Calculated properties

compound & space group & system & functional & remark & result & experimental value \\
\hline
Gd₂Ta₃N₅ & #194 & - & DFT-r2SCAN & - & bulk modulus 273 GPa & - \\
Ta₅WTe₂ & #99 & compare: mixture & DFT (LDA) & - & volume in LDA 19.41 Å³ per atom; formation energy in LDA -0.156 eV per atom & - \\
Cd₂MnUO₆ & #15 & - & r²SCAN+U & - & formation energy -2.30 eV per atom & - \\
Ti₆IrSb & #200 & - & DFT-PBE & - & shear modulus 41 GPa; Young's modulus 113 GPa & - \\
Ca2Sn & Pnma & - & DFT-PBE & - & density 3.43 g/cm³; cohesive energy 2.98 eV/atom; states at Fermi level 0.03 per eV per atom & density 3.47 g/cm³ (single crystal, 273 K) \\
NiBe₂ & #139 & - & DFT-PBE & - & calculated band gap 0.00 eV & - \\
Li₂ZnI₄ & #82 & - & DD-r²SCANH with spin-orbit coupling & - & excess of the least direct gap over the band gap by DD-r2SCANH 0.00 eV & - \\
Ba₃Ti₄F₁₈ & #2 & - & DFT-r2SCAN & the magnetic order is undecided & largest atomic moment 0.72 μB; magnetisation 0.11 T & - \\
CrVO₄ & #35 & - & r²SCAN+U & - & density 4.66 g/cm³ & - \\
Li₆VCl₈ Suzuki phase & - & - & DFT-r2SCAN & - & density 2.32 g/cm³; energy above competing phases -1 meV/atom; cohesive energy 3.64 eV/atom & density 2.28 g/cm³ (powder) \\
TlCoCl₃ & #194 & - & r²SCAN+U+rVV10 & - & spin polarisation of a current along its best direction 0.0 %; largest altermagnetic splitting 0.00 eV; mean altermagnetic splitting 0.000 eV; lead of the best altermagnetic order over the best other -0.6 meV per magnetic atom & - \\
Ti₅VGe₂B & #38 & - & DFT-r2SCAN & - & magnetic moment 0.00 μB per atom & - \\
HfZr₂B₆ & #191 & - & DFT-r2SCAN & - & volume 10.2 Å³ per atom & - \\
LN-type ZnTiO₃ & - & - & r²SCAN+rVV10 & - & formation energy -2.69 eV per atom & ZnTiO3 (R-3): formation enthalpy -309.1 kcal/mol (298 K) \\
Cu₂InGaTe₄ & #82 & - & DFT-r2SCAN & - & shear modulus 25 GPa; Young's modulus 64 GPa & - \\
NaBiMnO4 & P4/nmm & - & r²SCAN+U & the magnetic order is undecided & magnetic moment 0.43 μB per atom & - \\
Mo₃TlSb₃ & #176 & NSP calculation & r²SCAN+rVV10 & - & density 8.11 g/cm³; cohesive energy 3.97 eV/atom; states at Fermi level 0.642 per eV per atom & - \\
CsLi₃Cd₂Se₄ & #44 & - & DFT-HSE06 & - & calculated least direct gap 2.56 eV & - \\
RbNbO₃ & #99 & - & r²SCAN+rVV10 & - & density 5.54 g/cm³; energy above competing phases -56 meV/atom; cohesive energy 5.99 eV/atom & - \\
CaCo3Ni2 & P6/mmm & - & a learned potential, on a structure that the potential relaxed and DFT didn't & - & volume by a learned potential, on a structure that it relaxed and DFT didn't 13.87 Å³ per atom; formation energy by a learned potential, on a structure that it relaxed and DFT didn't 0.041 eV per atom; energy above rivals by a learned potential, on a structure that it relaxed and DFT didn't 110 meV per atom & - \\
NaFe₂O₃ & #2 & - & DFT-r2SCAN & - & volume 10.3 Å³ per atom & NaFe2O3 (P-3m1): volume 10.42 Å³/atom (diffraction) \\
Sc₄Ni₅Sn₄ & #215 & - & DFT-PBE & - & magnetic moment 0.00 μB per atom & - \\
K₃Ta₂W₂O₁₂ & #123 & - & DFT-r2SCAN & - & volume 12.8 Å³ per atom & - \\
KBaAs & #194 & - & r²SCAN+rVV10 & - & density 4.25 g/cm³; cohesive energy 3.09 eV/atom & - \\